First-principles data

lead aluminum oxide Pb4Al2O7 in #164 | DFT-HSE06 | calculated bandgap 3.3 eV
Zr6TcBi2 intermetallic in #189 | DFT-r2SCAN | formation energy from the elements -0.4 eV atom⁻¹
M'-LuTaO4 in #13 | DFT-r2SCAN | ρ 9.77 g/cm³ | decomposition energy ΔE_d (compound minus competing phases) -64 meV per atom | cohesive energy 7.47 eV atom⁻¹; vs expt.: LuTaO4 (phase not stated): density 9.75 g/cm³
YPO4 in #121, temperature: 600 | Boltzmann equation in PET-MAD, on a structure that the potential relaxed and DFT didn't | wave-like tunneling fraction of κ_L at 600 K from the Boltzmann transport equation with a machine learning potential 5 % | relative contribution of four-phonon processes to the scattering of heat-carrying modes at 600 K, from the Boltzmann transport equation with a machine-learned potential 13 % | Λ_50 at 600 K (phonon BTE, MLIP) 10.5 nm
LiYSeCl2 in #63 | DFT-r2SCAN | magnetic moment per atom 0.0 μB per atom
rubidium potassium telluride RbK2Te3 in #63 | r²SCAN+rVV10 | average volume per atom 42 Å3/atom
Tl3O2 in P-3m1 | r²SCAN+rVV10 | ρ 10.69 g/cm³ | decomposition energy ΔE_d (compound minus competing phases) 142 meV per atom | cohesive energy 3.12 eV atom⁻¹ | density of states at the Fermi level 0.54 per eV per atom
KZn4P3 in R-3m | DFT-r2SCAN | electron density-of-states effective mass 2.39 m_0 | lightest principal electron mass 0.25 m_0 | electron effective mass in the heaviest direction 2.39 m_0 | energy of the next band above the CBM at the same k-point, relative to the CBM 0.85 eV | hole density-of-states effective mass 1.11 m_0 | m_h* along the lightest direction 0.36 m_0
sodium lithium aluminum fluoride Na2LiAlF6 in #148 | DFT-r2SCAN | formation energy from the elements -3.4 eV atom⁻¹
K2ZnGeSe4 in #82 | r²SCAN+rVV10 | formation energy from the elements -0.9 eV atom⁻¹
RbBF4 in #216 | r²SCAN, of the electrons alone, at long wavelengths | optical refractive index 1.324 | double refraction 0.000; vs expt.: RbBF4 (Pnma): refractive index 1.333 (at 589 nm)
potassium lanthanum mercury selenide KLaHg2Se4 in #164 | r²SCAN+rVV10 | magnetic moment per atom 0.0 μB per atom
Sr3UO6 in P21/c, temperature: 300 | DFT-r2SCAN | LTC in the direction of easiest heat flow at 300 K from the phonon Boltzmann equation at the r2SCAN level 1.50 W/(m·K) | κ_lat along the lowest-conductivity axis (T = 300 K, BTE, r²SCAN) 1.48 W/(m·K) | lattice thermal conductivity anisotropy ratio κ_max/κ_min at 300 K (BTE, r2SCAN) 1.01 | isotropic average of the lattice thermal conductivity tensor at 300 K without isotopic disorder (phonon Boltzmann equation, r2SCAN meta-GGA) 1.49 W/(m·K) | mode-averaged phonon linewidth normalized by frequency at 300 K with the r2SCAN meta-GGA 6.3 % | proportion of the phonon thermal conductivity due to interband tunnelling at 300 K in r2SCAN 32 %
Ba3(BO3)(PO4) in #186 | DFT-r2SCAN | magnetic moment per atom 0.0 μB per atom
WSi2As2P2 in #160 | r²SCAN+rVV10 | average volume per atom 20 Å3/atom
CaCdSn2O6 in R3 | an optimally tuned hybrid with spin-orbit coupling | calculated bandgap 4.3 eV
strontium thallium antimonide SrTlSb in #62 | DFT-HSE06 | calculated bandgap 0.0 eV
NaBi3O4Br2 in #38 | DFT-r2SCAN | formation energy from the elements -1.4 eV atom⁻¹
manganese aluminum boride Mn2AlB4 in #71 | DFT-r2SCAN | largest atomic magnetic moment 2.35 Bohr magnetons | saturation magnetization 0.00 T | absolute DOS spin polarization at E_F 0.0 % | ferromagnetic stabilization energy relative to the lowest competing magnetic order -33 meV per magnetic atom
Hf2TiCS2 in #166 | DFT-r2SCAN | average volume per atom 15 Å3/atom
tantalum niobium sulfide TaNbS in #129 | r²SCAN+rVV10, from the optical spectrum | Drude plasma energy ħω_p 3.31 eV
BaY2Si3O10 in #123 | DFT-r2SCAN (remark: without LO-TO splitting) | highest phonon wavenumber at q = 0 (without LO–TO splitting) 1044 cm⁻¹
HoAg2Al intermetallic in #225 | DFT-r2SCAN | formation energy from the elements -0.4 eV atom⁻¹
calcium gold silicide CaAu2Si2 in #139 | DFT-r2SCAN | average volume per atom 19 Å3/atom; vs expt.: volume 18.70 Å³/atom (diffraction)
rubidium thallium fluoride Rb3TlF6 in #148 | DFT-r2SCAN | static dielectric constant 7
TiGe2 in Cmcm | DFT-PBEsol | electron-phonon resistivity at 300 K along the direction of highest conductivity 19.00 uOhm cm | resistivity anisotropy ρ_max/ρ_min 2.83 | ρ_ph(77 K) from Ziman's resistivity formula 2.67 uOhm cm | phonon-limited (1/ρ)(dρ/dT) at T = 300 K 0.39 % per K | Drude transport lifetime τ_tr at T = 300 K 21.6 fs | DFT-PBEsol intraband plasma frequency 3.05 eV
lutetium cobalt silicide LuCo2Si2 in #139, wavelength: 633, thickness: 10 | PBEsol, for the best-conducting or the mean polarisation (remark: above a zero of ε1 at 1.89 eV that is too damped to count) | energy ħω_pl of the lowest plasma resonance (highest-conductivity or mean polarisation) 17.39 eV
SrGa2ThO6 in R3 | DFT-HSE06 | calculated bandgap 5.3 eV
Heusler LiAg2In in Fm-3m | DFT-r2SCAN | energy width ΔE of the transparent range above the lowest plasmon resonance 0.00 eV | hyperbolic bandwidth 0.00 eV | L* 88 | lowest plasma energy E_p over electric-field directions 8.33 eV
LuScRuPt intermetallic in #216 | phonons alone in PBEsol, at 300 K | 300 K mean free path of conduction electrons 45.0 nm
zinc-blende CdTe in #216 | DFT-HSE06 | calculated direct gap E_g^dir 1.57 eV; vs expt.: band gap 1.56 eV (zincblende, 300 K)
Sc2Se3 in P-31m | DFT-r2SCAN | formation energy from the elements -1.9 eV atom⁻¹